- Ta₂NbB₂ [No. 127], (111) face: r²SCAN WF 4.5 eV
- Tm₃NiRhIn₄ [No. 174]: r²SCAN+rVV10 (remark: 4f moments left out) net spin moment 0.0 Bohr magnetons per atom
- Cu3NiO(PO4)2 [P21/c]: r²SCAN+U maximum local magnetic moment 1.73 μB, saturation magnetic polarisation Js 0.00 T, energy advantage of parallel spin alignment over the best alternative arrangement -11 meV per magnetic atom
- GdO(NO3) [P-421m], wavelength: 193: HSE refractive index n at 193 nm from the HSE06 band structure 2.31, birefringence at 193 nm from the HSE06 band structure 0.747
- ordered Zr₀.₇₅Ti₀.₂₅N [No. 166]: anisotropic Eliashberg theory in r²SCAN anisotropic Migdal–Eliashberg critical temperature Tc calculated with r²SCAN 13.4 K
- lanthanum ditelluride [No. 28]: r²SCAN+rVV10 formation energy -1.6 eV per atom
- CuZn₂V₂O₈ [No. 2]: HSE (remark: without scattering by spins) a-axis lattice thermal conductivity at 300 K (BTE, HSE06) 6.76 W/m·K, κph,b (300 K, HSE06 BTE) 5.81 W/m·K, HSE06 lattice thermal conductivity κ_lat in the c direction at 300 K from the phonon Boltzmann equation 4.01 W/m·K, κL,avg (300 K, isotopically pure, BTE, HSE06) 5.55 W/m·K, lattice thermal conductivity (LTC) along the highest-LTC direction, HSE06-BTE, 300 K 7.13 W/m·K
- MgSb [No. 129]: Meep, on r²SCAN ER of the wire-grid polarizer (WGP) at 248 nm 23.8 dB, pass-axis transmittance of the wire grid at 248 nm 52 %
- Zn₂AlO₂N [No. 36]: r²SCAN+rVV10 formation energy -1.7 eV per atom
- Li2ZnSnS4 [Pc]: r²SCAN shear modulus G 20 GPa, tensile modulus 52 GPa
- La₃Pt₄In₇ [No. 12], gap: HSE06, wavelength: 193, period: 100, width: 30, height: 150: r²SCAN, with independent particles index of refraction of the film at 193 nm 1.28, Im(ñ) of the film at 193 nm 1.90
- scheelite-type calcium selenate: r²SCAN shear modulus G 43 GPa, tensile modulus 111 GPa
- Ta₄AlC₃ MAX phase, (0001) face: r²SCAN surface energy per unit area 2.4 J m-2
- In₃AsS₂ [No. 71]: r²SCAN+rVV10 volume per atom 22 A^3/atom
- NiAs-type scandium monotelluride [No. 194]: the Boltzmann equation for a metal (on r²SCAN's electron-phonon coupling, with PBEsol's spin-orbit correction) r2SCAN electron mean free path at 300 K, including any spin-orbit correction 4.8 nm, intrinsic (phonon-limited) resistivity ρe-ph at T = 300 K (r²SCAN plus SOC correction, if any) 43.62 μΩ·cm, ρ(300 K) for 8 nm × 8 nm wire (r2SCAN, SOC-corrected where applicable) 38.3 μΩ·cm, Drude transport lifetime τtr at T = 300 K 11.5 fs, r2SCAN electrical resistivity anisotropy ratio (max/min, including any SOC correction) 2.16, ρph(300 K) along the best-conducting direction (r2SCAN, SOC-corrected where applicable) 28.00 μΩ·cm
- ZrFe₃Si₂ [No. 12]: r²SCAN, for the best-conducting or the mean polarisation (remark: above a zero of ε1 at 0.21 eV that is too damped to count) lowest plasmon energy (best-conducting or mean polarization) 19.13 eV
- ordered Mg₀.₄Cd₀.₆Te₀.₂S₀.₈ [No. 119]: r²SCAN calculated smallest direct gap 1.47 eV
- Sc₃Hf₅N₈ [No. 166]: r²SCAN D_calc 10.30 g/cm^3, signed distance to the hull of all other phases (positive above) 1 meV per atom, energy of cohesion 7.20 eV per atom, DOS at EF 0.23 per eV per atom
- hexagonal Li2O2 [P63/mmc], temperature: 300: Boltzmann equation in PET-MAD, on a structure that the potential relaxed and DFT didn't relative coherence contribution to the lattice thermal conductivity at 300 K (BTE, machine-learned potential) 6.68 %, relative contribution of four-phonon processes to the scattering of heat-carrying modes at 300 K, from the Boltzmann transport equation with a machine-learned potential 16.8 %, phonon MFP at 50% of cumulative κL at 300 K from the Boltzmann transport equation with an MLIP 6.8 nm, κL along a at 300 K (MLIP, BTE) 8.12 W/m·K, κ_lat along the b axis at 300 K from the phonon Boltzmann equation with a machine-learned potential 8.12 W/m·K, c-axis κ_lat at 300 K from Boltzmann transport with a machine-learned force field 6.38 W/m·K
- LiMgH₃ [No. 161]: r²SCAN D_calc 1.22 g/cm^3, signed distance to the hull of all other phases (positive above) 9 meV per atom, energy of cohesion 2.40 eV per atom
- Ca₃ZnS₄ [No. 215]: r²SCAN volume per atom 28 A^3/atom
- ZrSe₂S [No. 11]: r²SCAN+rVV10 shear modulus G 23 GPa, tensile modulus 59 GPa
- Cu₂HgSiSeS₃ [No. 8], temperature: 300: Boltzmann equation in the hybrid HSE06 average κL at 300 K (HSE06, BTE) 1.67 W/m·K, lattice thermal conductivity along the least conductive direction at 300 K (BTE, HSE06) 1.05 W/m·K, ratio of maximum to minimum directional lattice thermal conductivity at 300 K from the Boltzmann transport equation with HSE06 1.91, mode-averaged relative phonon linewidth ⟨Γ/ω⟩ (HSE06 + BTE, 300 K) 4.27 %
- Ca₂ZnN₂ [No. 139]: HSE formation energy -0.7 eV per atom; vs expt.: formation enthalpy = -378.9 kJ/mol (powder, high-temperature oxide melt drop solution calorimetry)